Relaxed structures from a DFT study of interstitial C in GeAsSe (Pnna)

They can include metastable forms and reference structures, such as a clean host or a free molecule. Learned potentials proposed many of the starting structures, and made any amorphous part.

A periodic cell (As16CGe16Se16, charge +2), relaxed in r2SCAN+rVV10 with forces of up to 0.21 eV/Å left:
49
Lattice="10.1717 0 0 0 10.1885 0 0 0 11.9088" pbc="T T T"
Se 7.415 1.531 1.221
Se 5.416 8.664 1.171
As 8.244 5.807 1.423
Se 0.556 8.455 1.446
Se 2.189 1.478 1.476
As 4.653 4.114 1.472
As 9.995 4.089 1.593
As 2.965 5.901 1.567
Ge 6.438 10.161 2.682
Ge 8.79 2.429 2.946
Ge 6.475 4.92 2.896
Ge 4.152 7.596 2.874
Ge 3.653 2.513 3.043
Ge 9.179 7.491 2.975
Ge 1.296 10.091 2.977
Ge 1.363 5.05 3.265
As 8 9.175 4.321
As 4.892 0.895 4.399
Se 5.71 6.597 4.356
As 3.196 9.267 4.443
As 9.732 0.761 4.496
Se 7.31 3.427 4.527
Se 0.337 6.587 4.739
Se 2.32 3.494 4.75
As 5.061 8.407 6.715
Se 9.625 3.548 7.139
Se 3.138 6.815 7.246
Se 4.846 3.583 7.29
Se 7.568 7.009 7.395
As 0.424 9.437 7.428
As 2.252 0.933 7.466
As 6.874 0.57 7.722
C 5.506 9.401 8.386
Ge 8.718 5.187 8.607
Ge 0.987 2.656 8.77
Ge 3.939 5.121 8.826
Ge 1.504 7.825 8.892
Ge 6.109 2.55 9.038
Ge 8.902 0.026 9.129
Ge 3.854 0.064 9.228
Ge 6.483 7.874 9.392
As 0.33 6.085 10.11
As 2.052 4.341 10.207
As 7.272 4.267 10.395
Se 9.807 1.728 10.498
As 5.461 5.954 10.583
Se 2.865 8.64 10.635
Se 4.575 1.762 10.688
Se 8.217 8.657 10.79

A periodic cell (As16CGe16Se16, charge +2), relaxed in r2SCAN+rVV10 with forces of up to 0.19 eV/Å left:
49
Lattice="10.1717 0 0 0 10.1885 0 0 0 11.9088" pbc="T T T"
Se 0.373 8.625 1.216
Se 7.273 1.705 1.332
Se 2.159 1.762 1.265
Se 5.505 8.63 1.26
As 9.827 4.275 1.616
As 2.982 5.97 1.579
As 8.054 5.961 1.628
As 4.754 4.29 1.709
Ge 1.218 0.103 2.651
Ge 6.369 0.073 2.763
Ge 4.026 7.747 2.885
Ge 9.165 7.715 2.933
Ge 3.569 2.599 3.006
Ge 8.697 2.609 3.015
Ge 1.301 5.161 3.221
Ge 6.423 5.115 3.302
As 2.852 9.39 4.247
As 8.063 9.389 4.344
As 4.664 0.903 4.373
As 9.825 0.927 4.386
Se 0.392 6.804 4.647
Se 5.649 7.065 4.613
Se 2.224 3.57 4.702
Se 7.325 3.518 4.754
As 4.565 8.559 6.63
Se 9.902 3.473 7.162
Se 4.772 3.419 7.282
Se 3.023 6.638 7.302
Se 7.927 6.735 7.307
As 0.503 9.294 7.481
As 6.922 0.398 7.581
As 2.345 0.781 7.552
C 5.602 9.159 8.235
Ge 8.924 5.04 8.65
Ge 3.962 4.977 8.842
Ge 6.194 2.392 8.925
Ge 1.112 2.507 8.88
Ge 1.501 7.674 9.013
Ge 6.614 7.627 9.117
Ge 8.913 10.091 9.078
Ge 3.993 10.044 9.251
As 7.351 4.099 10.312
As 2.154 4.21 10.339
As 0.391 5.926 10.288
Se 9.762 1.613 10.487
As 5.591 5.83 10.451
Se 4.794 1.549 10.666
Se 3.01 8.448 10.667
Se 8.128 8.545 10.689
